Simulation summary

Calculations on InGa$_{3}$P$_{3}$As in Cm with GFN1-xTB (tight binding) yield a volume per atom of 23.3 Å^3/atom.

Calculations on BaMgC$_{2}$O$_{6}$ in R$\bar{3}$c (at a pressure of 12 GPa) with PET-OMAD-S (machine-learned potential) yield a volume per atom of 10.7 Å^3/atom. Measurements on BaMgC2O6 (R32) at ambient pressure find a volume of 12.21 Å³/atom (diffraction).

With PBEsol, we obtain for TiTaCo$_{6}$ in P4/mmm (-2% strain applied along the [100] axis) a volume per atom of 11.2 Å^3/atom.

With SCAN, we obtain for delta-hafnium nitride a volume per atom of 11.4 Å^3/atom. Experimentally, it has a volume of 11.53 Å³/atom (diffraction).

With PBE, we obtain for manganese aluminum (MnAl) in Pm$\bar{3}$m a volume per atom of 12.9 Å^3/atom.

Calculations on yttrium scandate (YScO$_{3}$) in R$\bar{3}$c with r2SCAN yield a volume per atom of 12.5 Å^3/atom.

Calculations on BaMg2Bi2 in P-3m1 with r2SCAN+rVV10 yield a volume per atom of 33.9 Å^3/atom. Experimentally, it has a volume of 33.63 Å³/atom (diffraction).

With r2SCAN, we obtain for Zr$_{3}$O in R$\bar{3}$c a volume per atom of 18.0 Å^3/atom. In the lab, Zr3O (R-3c) shows a volume of 17.83 Å³/atom (diffraction).

Calculations on CrVSe4 in Imma with MACE-MPA-0 (machine-learned potential) yield a volume per atom of 21.3 Å^3/atom.

With MACE-MPA-0 (machine-learned potential), we obtain for CoNi$_{2}$RuSi$_{4}$ in Pm (at a pressure of 6 GPa) a volume per atom of 12.1 Å^3/atom.

With MACE-MPA-0 (machine-learned potential), we obtain for RuPtNi$_{2}$Ge$_{4}$ in Pm (biaxially strained by -1.2% in the (001) plane) a volume per atom of 14.9 Å^3/atom.

Calculations on CsCl-type ruthenium monosilicide (biaxially strained by +2% in the (001) plane) with PET-OMat-S (machine-learned potential) yield a volume per atom of 13.0 Å^3/atom.

Calculations on antiperovskite Sr$_{3}$PbO in Pm$\bar{3}$m with r2SCAN yield a volume per atom of 27.7 Å^3/atom. Measurements on it find a volume of 27.32 Å³/atom (diffraction).

With PBEsol, we obtain for AlIn5As6 in Cm (-1% uniaxial strain along [010]) a volume per atom of 27.0 Å^3/atom.

Calculations on TiMoH in Cm (-2% uniaxial strain along [001]) with PBEsol yield a volume per atom of 11.0 Å^3/atom.

With PBE+D3(BJ), we obtain for NbW$_{3}$S$_{7}$Se in P3m1 a volume per atom of 17.9 Å^3/atom.